CdEuGeS₄ (space group Ama2, No. 40) was studied in DFT (r2SCAN) (remark: in its own antiferromagnetic order), where its net moment equals 0.0 μB/atom.

B₄U (space group P4/mbm, No. 127) was studied in DFT (PBE), where its net moment equals 0.0 μB/atom.

spinel CdFe₂O₄ was studied in revPBE+D3 (remark: in its own antiferromagnetic order), where its net moment equals 0.0 μB/atom.

FeI2 (space group P-3m1) was studied in optB88-vdW (remark: in its own antiferromagnetic order), where its net moment equals 0.0 μB/atom.

Within HSEsol, CCr₂Ga (space group P6₃/mmc, No. 194) (remark: in its own antiferromagnetic order) is found to have a net moment of 0.0 μB/atom.

Within optB86b-vdW, CoSc₂ (space group I4/mcm, No. 140) is found to have a net moment of 0.0 μB/atom.

Within DFT (r2SCAN), TiB (space group Pnma) is found to have a net moment of 0.0 μB/atom.

Within HSE06+D3, Dy-211 (BaCuDy₂O₅) (remark: in its own antiferromagnetic order; 4f moments left out) is found to have a net moment of 0.0 μB/atom.

BaMn₂P₂ (space group I4/mmm, No. 139) was studied in r2SCAN+D4 (remark: in its own antiferromagnetic order), where its net moment equals 0.0 μB/atom.

GdMnO₃ (space group Pnma, No. 62) was studied in hybrid DFT (HSE06), where its net moment equals 0.6 μB/atom.

Within vdW-DF-cx, perovskite F₃KNi (space group Pm3̄m, No. 221) (remark: in its own antiferromagnetic order) is found to have a net moment of 0.0 μB/atom.

Within HSE06+D3, CdCu₃O₁₂Ti₄ (space group Im3̄, No. 204) (remark: in its own antiferromagnetic order) is found to have a net moment of 0.0 μB/atom.

AlCu₂Mn Heusler alloy was studied in DFT (LDA), where its net moment equals 0.8 μB/atom. Measurements on it find a saturation moment per atom of 1.03 μB (L21, spontaneous magnetisation at 4.2 or 5 K).

rutile F₂Fe was studied in rev-vdW-DF2 (remark: in its own antiferromagnetic order), where its net moment equals 0.0 μB/atom. Experimentally, F2Fe (amorphous) has a saturation moment per atom of 1.3 μB (film, approximate; saturated at high field, below 21 K, magnetization).

Within RPBE, huntite-type B₄Fe₃GdO₁₂ (remark: in its own antiferromagnetic order) is found to have a net moment of 0.0 μB/atom.

Within DFT (PBE), cubic Laves phase Co₂Hf is found to have a net moment of 0.4 μB/atom.

Within r2SCANh, fluorite-type H₂La (space group Fm3̄m, No. 225) is found to have a net moment of 0.0 μB/atom.

chalcopyrite As₂GeMn was studied in MS2 (remark: in its own antiferromagnetic order), where its net moment equals 0.0 μB/atom.

Within DFT (PBEsol), perovskite CuF₃K (space group I4/mcm, No. 140) (remark: in its own antiferromagnetic order) is found to have a net moment of 0.0 μB/atom.

Within RPBE, α-Co₂O₄Si (remark: in its own antiferromagnetic order) is found to have a net moment of 0.0 μB/atom.

alpha-Tb was studied in vdW-DF2 (remark: 4f moments left out), where its net moment equals 0.0 μB/atom. In the lab, it shows a saturation moment per atom of 9.33 μB.

covellite CuS was studied in BLYP, where its net moment equals 0.0 μB/atom.

hexagonal CrH (space group P63/mmc) was studied in BLYP, where its net moment equals 0.0 μB/atom.

Within PBE+U, rutile-type CoF₂ (remark: in its own antiferromagnetic order) is found to have a net moment of 0.0 μB/atom.

Within revPBE, Mn₃O₄ (space group I4₁/amd, No. 141) (remark: in its own antiferromagnetic order) is found to have a net moment of 0.0 μB/atom. In the lab, it shows a saturation moment per atom of 0.264 μB (body-centred tetragonal, 0 K).

Within AM05, CdCsGdSe₃ (space group Cmcm, No. 63) (remark: in its own antiferromagnetic order) is found to have a net moment of 0.0 μB/atom.

CdI2-type I₂Mn was studied in PBE+U, where its net moment equals 1.7 μB/atom.

Within MS2, cubic H₂Ti is found to have a net moment of 0.0 μB/atom.

Within DFT (PBE), dhcp La is found to have a net moment of 0.0 μB/atom.

Within hybrid DFT (HSE06), CuFeS2 (space group I-42d) (remark: in its own antiferromagnetic order) is found to have a net moment of 0.0 μB/atom.

Within r2SCAN+D3, GdSi (space group Pnma) (remark: in its own antiferromagnetic order) is found to have a net moment of 0.0 μB/atom. When GdSi (Pnma) is measured, the saturation moment per atom is 3.65 μB (single crystal, in a saturating field, 4.2 K, pulsed-field magnetization up to 40 T).

Within optB88-vdW, MgCu2-type Al₂Gd is found to have a net moment of 2.4 μB/atom. When it is measured, the saturation moment per atom is 2.33 μB (C15).